Computed values

When YAlSi2O7 (space group No. 5) is calculated with DFT-r2SCAN, the V/N is 10.9 Å3/atom.
We ran AM05 on Zr2AuCd (space group P4mm) and found that its V/N is 20.1 Å3/atom.
When GaSnO2 (space group No. 166) is calculated with SOGGA, the V/N is 13.2 Å3/atom.
When ScAu2Ga4 (space group No. 166) is calculated with SevenNet-0 (machine-learned potential) (remark: doubtful: it relaxed to a cell whose proportions differ from the given one's by over 8%), the V/N is 18.5 Å3/atom.
When Mn2C (space group No. 58) is calculated with MACE-MPA-0 (machine-learned potential), the V/N is 9.4 Å3/atom.
We ran DFT-r2SCAN on PdSnSb2 (space group No. 65) and found that its V/N is 24.6 Å3/atom.
We ran DFT (LDA) on MgNiCuZn (space group No. 216) (under 10 GPa pressure) and found that its V/N is 11.6 Å3/atom.
We ran DFT-HSE06 on ordered SnS0.6Se0.4 (space group No. 166) and found that its V/N is 25.5 Å3/atom.
We ran SevenNet-0 (machine-learned potential) on magnesium germanium phosphide (MgGeP2) (space group No. 115) and found that its V/N is 22.5 Å3/atom.
As measured, unstrained Ag2CO3 (P21/m) has a volume of 12.57 Å³/atom (diffraction). When Ag2CO3 (space group P21/m) (-0.75% biaxial strain in the (010) plane) is calculated with PET-OMat-S+D3(BJ) (machine-learned potential), the V/N is 12.4 Å3/atom.
When cadmium orthosilicate (Cd2SiO4) (space group No. 55) is calculated with DFT-PBEsol, the V/N is 10.8 Å3/atom.
Experimentally, BaAu2P4 (Fddd) has a volume of 22.54 Å³/atom (293 K, diffraction). We ran HISS on BaAu2P4 (space group No. 70) and found that its V/N is 23.3 Å3/atom.
We ran r²SCAN+D3(BJ) on Mg6TeS5 (space group No. 8) and found that its V/N is 24.9 Å3/atom.
We ran DFT-r2SCAN on ordered Sn0.125Si0.875C (space group No. 216) and found that its V/N is 11.0 Å3/atom.
When V3Pd2 (space group No. 139) is calculated with revTPSS, the V/N is 13.7 Å3/atom.
When Sr2Al2O5 (space group No. 12) is calculated with MACE-MPA-0 (machine-learned potential), the V/N is 13.2 Å3/atom.
We ran DFT-r2SCAN on Hf2Sn2O (space group No. 164) and found that its V/N is 20.2 Å3/atom.
We ran PBEsol+D3(BJ) on Ba3Mg3SbAs2H3 (space group No. 146) (remark: doubtful: it relaxed to a cell whose proportions differ from the given one's by over 8%) and found that its V/N is 21.1 Å3/atom.
Measurements on unstrained AuCu (P4/mmm) find a volume of 14.39 Å³/atom (diffraction). When L10 AuCu (space group P4/mmm) (+1% uniaxial strain along [100]) is calculated with DFT-PBEsol, the V/N is 14.2 Å3/atom.
We ran MACE-MPA-0 (machine-learned potential) on Mg2CdTi3Ru3Ir3 (space group No. 44) and found that its V/N is 15.2 Å3/atom.
When ordered InGaTe1.5Se1.5 (space group No. 8) is calculated with HSE06+D3(BJ), the V/N is 27.2 Å3/atom.
We ran SevenNet-l3i5 (machine-learned potential) on KZrPO5 (space group No. 15) and found that its V/N is 14.3 Å3/atom.
We ran PET-OMat-S (machine-learned potential) on CaPt3Cu2 (space group No. 191) and found that its V/N is 17.3 Å3/atom.
When ordered Ta3Mo0.5W1.5 (space group No. 38) is calculated with PET-MAD-S 1.6 (machine-learned potential), the V/N is 17.1 Å3/atom.
When PtIr3 (space group No. 65) is calculated with DFT (LDA), the V/N is 14.2 Å3/atom.
In the lab, unstrained Sn2S3 (Pnma) shows a volume of 23.34 Å³/atom (diffraction). When ottemannite (tin sesquisulfide) (+1.5% [010] uniaxial strain) is calculated with PET-MAD-S 1.6 (machine-learned potential), the V/N is 24.7 Å3/atom.
We ran DFT-HSE06 on Na2LiTaS4 (space group No. 111) (-2% [100] uniaxial strain) and found that its V/N is 35.8 Å3/atom.
We ran DFT-PBEsol on Cs4IF3 (space group No. 221) and found that its V/N is 38.1 Å3/atom.
We ran DFT-HSE06 on CuAlF6 (space group No. 148) and found that its V/N is 11.1 Å3/atom.
When YTiB4 (space group No. 47) (m/n superlattice, m = 1, n = 1) is calculated with DFT-r2SCAN, the V/N is 10.4 Å3/atom.
We ran DFT (LDA) on Au2In2Sb (space group P-3m1) and found that its V/N is 22.7 Å3/atom.
When CsLiS (space group No. 187) is calculated with DFT-r2SCAN, the V/N is 27.6 Å3/atom.